Computed values

We ran r2SCAN+D3(BJ) on BiP5 (space group Cm) and found that its calculated band gap is 0.32 eV. We ran PET-OMAD-S (machine-learned potential) on trigonal AlSiCN (space group P3m1, No. 156) and found that its elastic stiffness constant C44 is 111.5 GPa, its polycrystalline Poisson's ratio ν (Hill average) is 0.218, its Vickers hardness predicted by an empirical model is 20.78 GPa, its polycrystalline longitudinal sound velocity is 10.88 km/s, its transverse elastic wave velocity in the polycrystal is 6.532 km/s and its θ_D from the mean sound velocity is 984.5 K. We ran r2SCAN on tetragonal CaZnLaAg (space group P4mm, No. 99) and found that its atomic volume is 25.9 Å^3/atom. When tetragonal CaMgAsBr (space group P4/nmm, No. 129) is calculated with optB88-vdW, the electron effective mass m* is 0.26 m_e. We ran rVV10 on orthorhombic LuScTe2BrCl (space group Pmm2, No. 25) (+3% biaxial strain in the (001) plane, other dimensions held) (remark: without LO-TO splitting) and found that its maximum zone-center phonon frequency (no LO-TO splitting) is 245 cm-1. We ran N12 on rhombohedral Cd5SSe3Te (space group R3m, No. 160) and found that its average DOS within approximately ±0.2 eV of the Fermi level is 0.160 states/eV per atom. We ran r2SCAN on ScZrRh6 (space group P4/mmm) and found that its average DOS within approximately ±0.2 eV of the Fermi level is 0.844 states/eV per atom. When CuAl2SeTe3 (space group P1) is calculated with r2SCAN, the K_0 is 35 GPa. Experiment gives unstrained ZnTe (F-43m) an electronic permittivity of 7.28. Experiment gives unstrained ZnTe (cubic (-43m), F-43m) a refractive index of 2.91 (at 700 nm). When ZnTe (space group F-43m) (+2.25% shear strain between [001] and [110]) is calculated with PBEsol (remark: doubtful), the average ε_∞ is 9.082 and the long-wavelength refractive index n_∞ averaged over polarisation directions is 3.014. When orthorhombic In3SbSe2 (space group Immm, No. 71) (at 0.5 GPa) is calculated with PET-OMat-S (machine-learned potential) (remark: without LO-TO splitting), the maximum zone-center phonon frequency (no LO-TO splitting) is 148 cm-1. We ran r2SCAN on orthorhombic Cd3S2Se (space group Pmn2_1, No. 31) (remark: without LO-TO splitting) and found that its maximum zone-center phonon frequency (no LO-TO splitting) is 290 cm-1. We ran PET-OMat-S (machine-learned potential) on tetragonal BaNiZnAl2 (space group I4mm, No. 107) and found that its K_0 is 46 GPa. We ran SOGGA on tetragonal LaTi2Si4 (space group I4/mmm, No. 139) (on the lattice of LaTi2Ga4) and found that its average DOS within approximately ±0.2 eV of the Fermi level is 0.519 states/eV per atom. We ran r2SCAN on rhombohedral Ba4TeSe3 (space group R-3m, No. 166) (remark: without LO-TO splitting) and found that its maximum zone-center phonon frequency (no LO-TO splitting) is 158 cm-1. We ran PBEsol+DMFT on cubic HfMnIrRh (space group F-43m, No. 216) and found that its calculated band gap is 0.00 eV. When MgTi2O4 spinel (space group Fd-3m, No. 227) is calculated with r2SCAN, the lowest optical phonon frequency at Γ (imaginary shown as negative) is 183.7 cm-1.